Calculated properties

Within SG4, Pt₅CdSi (P4/mmm) is found to have a formation energy from the elements of -0.4 eV per atom. B20 NiSi (P213) was studied in HSE, where its calculated Eg equals 0.0 eV. In experiments on NiSi (Pnma), the band gap is 0 eV (metallic, no gap). Within r²SCAN, Mo₃Au (Pm3̄n) is found to have a cell volume per atom of 16 Å³ per atom. Y₃ScGa₂Se₆ (Cm) (+1.6% (100) biaxial strain) was studied in HISS, where its cell volume per atom equals 25 Å³ per atom. K₂BiSbO₄ (C2) was studied in r²SCAN+D3(BJ), where its CBM effective mass equals 0.61 m_0. Within HSE, Pb₃CdSe₂Te₂ (R3̄m) (cell parameters taken from Pb₃ZnSe₂Te₂) is found to have a calculated direct band gap of 1.188 eV. Within OFR2, Ti₄MoGeSi₂ (Imm2) (remark: doubtful: it includes the strain energy of another functional's geometry) is found to have a formation energy from the elements of -0.4 eV per atom. Ag₂AuSn₄ (C2/m) was studied in GGA-PBEsol, where its average distance from the Sn site to its first coordination shell equals 3.045 angstrom. GdCoPbSi2 (Aem2) was studied in GGA-PBEsol, where its magnetization M equals 1.4 Bohr magnetons per atom. ScCrFe2C (P4/mmm) was studied in PET-OMat-S (machine-learned potential), where its cell volume per atom equals 12 Å³ per atom. Within rVV10, C₁₀H₄N₂S₂ (P1̄) (+0.5% (010) biaxial strain) is found to have a cell volume per atom of 12 Å³ per atom. Measurements on unstrained C10H4N2S2 (P-1) find a volume of 12.78 Å³/atom (173 K, diffraction). MnFe₆Ge (P6̄m2) was studied in SevenNet-0 (machine-learned potential), where its cell volume per atom equals 11 Å³ per atom.